MgS [No. 186] (under biaxial strain of -1% in the (0001) plane) was studied in GGA-PBEsol, where its average volume per atom equals 22.3 Å3/atom. As measured, unstrained MgS (Fm-3m) has a volume of 17.61 Å³/atom (diffraction).
InGe2SbSe5 [No. 156] was studied in rev-vdW-DF2, where its average volume per atom equals 24.6 Å3/atom.
Pd2AuLi [No. 225] was studied in PET-MAD-S 1.6 (machine-learned potential), where its average volume per atom equals 15.2 Å3/atom.
wurtzite CdSe was studied in PBE+D3(BJ), where its average volume per atom equals 28.9 Å3/atom. Experiment gives CdSe (P63mc) a volume of 28.05 Å³/atom (diffraction).
Within GGA-PBE, NaZnCO3F [P-6m2] (at 6 GPa) is found to have an average volume per atom of 11.0 Å3/atom.
Within PET-OMAD-S (machine-learned potential), Ba3SrSi8 [No. 65] is found to have an average volume per atom of 24.0 Å3/atom.
HfZrNbN3 [No. 156] (under biaxial strain of +1% in the (0001) plane) was studied in GGA-PBE, where its average volume per atom equals 11.7 Å3/atom.
B2 ScPt was studied in RPBE, where its average volume per atom equals 18.4 Å3/atom. Experimentally, ScPt (Pm-3m) has a volume of 17.48 Å³/atom (diffraction).
Within PET-OMat-S (machine-learned potential), NaCl-type YSe is found to have an average volume per atom of 24.0 Å3/atom. Measurements on it find a volume of 23.19 Å³/atom (diffraction).
LuGaAl2O6 [R3] was studied in MACE-MPA-0 (machine-learned potential), where its average volume per atom equals 10.0 Å3/atom.
Within MACE-MPA-0 (machine-learned potential), Sr2RuSnO6 [No. 87] (uniaxial strain ε = -0.5% along [001]) is found to have an average volume per atom of 13.2 Å3/atom.
Within SevenNet-0 (machine-learned potential), WAs [No. 109] is found to have an average volume per atom of 16.6 Å3/atom.
Ba2LiSbO4 [No. 123] was studied in SevenNet-0 (machine-learned potential), where its average volume per atom equals 19.6 Å3/atom.
AlB3N4 [No. 44] was studied in PBE+D3(BJ), where its average volume per atom equals 9.9 Å3/atom.
Ba2ZrHfO6 [No. 123] (Pmmm initial structure) was studied in GGA-PBE, where its average volume per atom equals 15.0 Å3/atom.
Ni3Cu3Sb2 [Pmm2] was studied in r²SCAN, where its average volume per atom equals 13.4 Å3/atom.
GeSi7 [No. 6] was studied in GFN1-xTB (tight binding), where its average volume per atom equals 22.3 Å3/atom.
La2CrFeO6 [No. 148] was studied in MACE-MPA-0 (machine-learned potential), where its average volume per atom equals 12.4 Å3/atom.
cubic BaTiO3 [Pm-3m] was studied in GGA-PBE, where its average volume per atom equals 13.1 Å3/atom. In the lab, BaTiO3 (Pm-3m) shows a volume of 12.86 Å³/atom (diffraction).
Within GGA-PBEsol, In5GaNAs5 [Cm] (+1.5% uniaxial strain along [001]) is found to have an average volume per atom of 24.8 Å3/atom.
Within DFT-LDA, GeBiSbS4 [No. 160] is found to have an average volume per atom of 22.1 Å3/atom.
TiSiC2 [No. 186] was studied in PET-MAD-S 1.6 (machine-learned potential), where its average volume per atom equals 11.7 Å3/atom.
Within DFT-LDA, AgBiSbCl [No. 160] (under 1 GPa pressure) is found to have an average volume per atom of 30.5 Å3/atom.
SnPb2CGe2 [No. 156] was studied in GGA-PBE, where its average volume per atom equals 27.3 Å3/atom.
Within GGA-PBEsol, Mo3Cr3Si2 [R32] (-1.5% uniaxial strain along [0001]) is found to have an average volume per atom of 12.8 Å3/atom.
Within SevenNet-0 (machine-learned potential), δ-TaN [Fm-3m] is found to have an average volume per atom of 10.8 Å3/atom. In experiments on TaN (P6/mmm), the volume is 11.28 Å³/atom (diffraction).
C14 TiMn2 (under biaxial strain of +1.2% in the (0001) plane) was studied in GGA-PBE, where its average volume per atom equals 12.8 Å3/atom. Measurements on unstrained TiMn2 (P63/mmc) find a volume of 13.27 Å³/atom (diffraction).
TiWN2 [Pmm2] was studied in DFT-LDA, where its average volume per atom equals 9.5 Å3/atom.
Within GGA-PBEsol, SrPbBiTaO6 [No. 38] (Amm2 ordered phase, 100% dissimilar pairs) is found to have an average volume per atom of 16.6 Å3/atom.
Within GGA-PBE, KB2C6 [Amm2] is found to have an average volume per atom of 14.0 Å3/atom.
PtSi [P63mc] was studied in r²SCAN, where its average volume per atom equals 19.3 Å3/atom. Measurements on PtSi (Pnma) find a volume of 14.95 Å³/atom (diffraction).
Cd4HgZnS6 [No. 8] was studied in Stillinger-Weber (force field), where its average volume per atom equals 24.0 Å3/atom.